First-principles data

PET-OMat-S (machine-learned potential) predicts that AlB2-type ScB₂ ((0001)-plane biaxial strain: +1.6%) has a minimum optical phonon frequency ω_min at the Γ point (imaginary modes negative) of 397.9 cm⁻¹.
r2SCAN0 predicts that Ga₅InSb₆ [R3] has a calculated bandgap of 1.3 eV.
r2SCAN gives Hg₄CdSTe₄ [Imm2] (remark: without LO-TO splitting) a highest Γ-point phonon frequency of 228 cm⁻¹.
r2SCAN gives PbCdAg₂S₂Se₂ [Fmm2] (under +1.2% shear between [100] and [010]) a mean NN distance of 2.563 Å, a shortest Pb–neighbor distance in the first coordination shell of 2.572 Å and a distance from Pb to its farthest first-shell neighbor of 2.661 Å.
B3PW91 predicts that RbK₃Cs₄Te₄ [P-43m] has a calculated bandgap of 3.1 eV.
PBEsol predicts that Sr2LaTaO6 [C2/m] has a hole effective mass (harmonic mean over directions) of 3.239 m₀, a Hill-averaged shear modulus GH of 47.93 GPa, a modulus of elasticity (Hill average) of 128.4 GPa, a highest Γ-point phonon frequency of the simulation cell of 766.5 cm⁻¹, a νH of 0.339 and a longitudinal wave speed cL in a polycrystal of 5.474 km/s.
MACE-MPA-0 (machine-learned potential) gives Ge₃Si₆C [Cm] a ΘD (elastic) of 429.8 K.
BLYP predicts that GaTi₂C [R3m] has an atomic volume of 14 Å^3/atom.
MACE-MPA-0 (machine-learned potential) predicts that Ir₂HfSi₂ [I4/mmm] has a formation enthalpy of -0.9 eV per atom.
r2SCAN+D4 predicts that Be₄HgS₅ [I-4m2] (-3% strain applied along the [110] axis) has a relative permittivity εr (electronic contribution, averaged over directions) of 5.705 and a static refractive index n(0) averaged over directions of 2.388.
rVV10 predicts that O [Cmcm] has a calculated bandgap of 1.3 eV.
PBEsol predicts that HfCu₂BaS₄ [I222] has a formation enthalpy of -1.2 eV per atom.
r2SCAN gives AuTi₃ [I4/mmm] (same cell size and shape as Ti₃Cu) an average DOS within approximately ±0.2 eV of the Fermi level of 1.207 states/eV per atom, a directionally averaged bare plasma frequency of 3.972 eV, a bare in-plane plasma frequency ωp,ab of 4.383 eV, a Drude plasma energy ħω_p along the c axis of 2.984 eV, a directionally averaged resistivity–mean free path product of 9.311 10⁻¹⁶ Ω m² and an in-plane ρλ product of 8.069 10⁻¹⁶ Ω m².
HISS predicts that AlCaSr₂ [P4mm] has an elastic stiffness coefficient c33 of 27.65 GPa, an elastic stiffness coefficient c44 of 17.26 GPa, a νH of 0.207, a longitudinal wave speed cL in a polycrystal of 3.906 km/s, a vt (polycrystal) of 2.373 km/s and a ΘD (elastic) of 227.4 K.
r2SCAN+rVV10 predicts that Mo3S5Te [P31m] has a formation enthalpy of -0.7 eV per atom.
r2SCAN+D3(BJ) gives SnK₂Se₃ [P-1] ((001)-plane biaxial strain: -0.5%) a calculated bandgap of 2.1 eV.
HSE06 predicts that β-Y₂NCl₃ has an atomic volume of 24 Å^3/atom. Experimentally, it has a volume of 21.86 Å³/atom (diffraction).
PBEsol gives SbRuO₃ [R3c] a ΘD (elastic) of 425.4 K.
r2SCAN predicts that Ga₃NPAs [P3m1] (at a pressure of 15 GPa) has an average DOS within approximately ±0.2 eV of the Fermi level of 0.060 states/eV per atom.
HSE06 predicts that Ca3GeO5 [P-43m] has a formation enthalpy of -2.6 eV per atom.
HISS gives Cu₂Na [Fd-3m] a bulk modulus B0 of 53 GPa.
PBEsol gives InV₂ [I4/mmm] ((001)-plane biaxial strain: -2%) a calculated bandgap of 0.0 eV.
mTASK predicts that Heusler Co₂TiGe ((110)-plane biaxial strain: +2%) (remark: doubtful) has an average DOS within approximately ±0.2 eV of the Fermi level of 0.168 states/eV per atom, a Fermi-surface average of vF of 4.925 10⁵ m/s, a degree of spin polarisation around EF of 99.42 % and a largest on-site spin moment of 1.366 μ_B.
PET-OMat-S (machine-learned potential) predicts that Ca₄SrBa₃Sb₄ [Amm2] has a bulk modulus B0 of 29 GPa.